With GGA-PBE, we obtain for Mn2Na2AsSb in P4mm (remark: not the ground state) a formation enthalpy of -0.19 eV per atom.
Calculations on Al9Co2Eu in P6/mmm (ε_[1-100] = +4.5%, uniaxial) with GGA-PBE yield a near-Fermi-level density of states (DOS, window half-width ≈ 0.4 eV) of 0.532 states/eV per atom, a DOS spin polarization near E_F of 53.35 %, a largest atomic spin magnetic moment of 6.603 Bohr magnetons, a strain energy of 13.06 meV/atom and a σ_uniaxial (tensile > 0) of 5.427 GPa.
Calculations on tetragonal perovskite lead(II) titanate (ε_[110] = -1.5%, uniaxial) with MACE-MPA-0 (machine-learned potential) yield a V/N of 14.3 A^3/atom. Experimentally, unstrained PbTiO3 (P4mm) has a volume of 12.66 Å³/atom (90 K, diffraction).
Calculations on PtHfS4 in P2/m (+0.75% (100) biaxial strain) with rev-vdW-DF2 yield a CBM effective mass of 0.42 m₀.
Calculations on AlGaYN3 in Cm with GGA-PBE (remark: doubtful: it includes the strain energy of another functional's geometry) yield a formation enthalpy of -1.10 eV per atom.
With GGA-PBE, we obtain for NbTaLi2O6 in Fm-3m a formation enthalpy of -2.52 eV per atom.
With rev-vdW-DF2, we obtain for ZnCdS2 in P-6m2 a formation enthalpy of -0.48 eV per atom.
Calculations on FeB2 (iron diboride) in Pnma (-2% (010) biaxial strain) with PET-OMat-S+D3(BJ) (machine-learned potential) yield a V/N of 6.8 A^3/atom. Measurements on unstrained FeB2 (P6/mmm) find a volume of 8.12 Å³/atom (diffraction).
With r2SCAN+rVV10, we obtain for Ge4SSe2Te in Cm a CBM effective mass of 0.25 m₀.
With PET-MAD-S 1.6 (machine-learned potential), we obtain for a two-dimensional (2D) nanosheet of InSb (indium monoantimonide) a wavenumber of the lowest-lying optical phonon at the Brillouin zone centre (negative if imaginary) of 26.88 1/cm.
With GGA-PBE, we obtain for Hg3PbSe2Te2 in Pm a formation enthalpy of -0.20 eV per atom.
Calculations on Hf2BiKO6 in Amm2 with r²SCAN (remark: doubtful) yield a CBM effective mass of 1.14 m₀.
With GGA-PBEsol, we obtain for In2CuAuO4 in C2/m (ε_[100] = -2.4%, uniaxial) (remark: doubtful) a harmonic average of the effective mass of holes over crystal directions of 1.117 m₀.
With GGA-PBE, we obtain for Cr5Te8 in P-3m1 (pressure: 1 GPa) a V/N of 24.5 A^3/atom.
With GGA-PBE, we obtain for laffittite (HgAgAsS3) (+0.5% (001) biaxial strain) a V/N of 23.8 A^3/atom. As measured, unstrained HgAgAsS3 (Cc) has a volume of 21.86 Å³/atom (diffraction).
With GFN1-xTB (tight binding), we obtain for wurtzite carborundum (ε_[1-100] = -1%, uniaxial) a theoretical smallest valence-to-conduction band gap at the same k-point of 4.181 eV. In experiments on unstrained SiC (3C, F-43m), the smallest direct gap is 6.0 eV (298 K).